r2SCAN meta-GGA predicts that Ni3Fe2TiO8 [R-3m] has a density of 5.38 g/cm³, an energy above competing phases of -5 meV/atom and a cohesive energy of 5.47 eV/atom.

HSE06 hybrid DFT gives TaI3Br2 [P-1] a theoretical least direct gap of 2.24 eV.

DFT (PBE) predicts that Ti5MoSnB2 [Pm] has a theoretical band gap of 0.00 eV.

r2SCAN meta-GGA predicts that WOs [P4/mmm] has a magnetic moment of 0.00 μB/atom.

r2SCAN meta-GGA predicts that Cu3FePdO8 [C2] has a volume of 10.4 Å³/atom.

r2SCAN meta-GGA gives BaSc2Se4 [Cmcm] a volume of 26.0 Å³/atom.

r2SCAN+rVV10 gives rock-salt vanadium carbide a volume of 8.9 Å³/atom. Experimentally, VC (Fm-3m) has a volume of 9.14 Å³/atom (diffraction).

r2SCAN meta-GGA predicts that Ba3As2S8 [C2] has a theoretical least direct gap of 1.71 eV.

r2SCAN meta-GGA predicts that RhIrTe4 [P-3m1] has a density of 9.00 g/cm³, an energy above competing phases of 37 meV/atom, a cohesive energy of 3.97 eV/atom and a states at Fermi level of 0.55 per eV per atom.

r2SCAN meta-GGA predicts that KAsF6 [R-3] has a theoretical least direct gap of 6.54 eV.

PBE+U+D3 gives BiI3-type chromium(III) chloride a strongest infrared line of 312 cm⁻¹, a strength of the strongest infrared line of 506 km/mol per formula unit, a strength per volume of all the infrared lines of 6.72 km/mol per Å³, a share of the strongest infrared line in the strength of all of 84 % and a highest vibration at Γ, without the longitudinal shift of 367 cm⁻¹.

DFT (PBE) gives Cu4Be3B3S10 [C2] a density of 3.57 g/cm³, an energy above competing phases of 22 meV/atom, a cohesive energy of 4.26 eV/atom and a states at Fermi level of 0.48 per eV per atom.

optB86b-vdW gives Tl2AgCuS2 [P2/m] a volume of 24.1 Å³/atom.

DFT (PBE) gives HfPtGa [P63/mmc] a density of 14.27 g/cm³, an energy above competing phases of 94 meV/atom, a cohesive energy of 5.71 eV/atom and a states at Fermi level of 0.56 per eV per atom.

DFT (PBE) predicts that YCu5S4 [P2/c] has a volume of 17.2 Å³/atom.

DFT (PBE) predicts that Mo5Si3C [P63/mcm] has a density of 7.91 g/cm³, an energy above competing phases of 35 meV/atom, a cohesive energy of 6.22 eV/atom and a states at Fermi level of 0.54 per eV per atom.